First-principles data

## cesium plutonium fluoride (Cs2Pu2F7) (Cmmm)
HSE06 results
calculated band gap: 0.0 eV

## wurtz-stannite AgCd2GaS4
HSE06 results
calculated band gap: 2.2 eV
measured: band gap = 2.15 eV (300 K)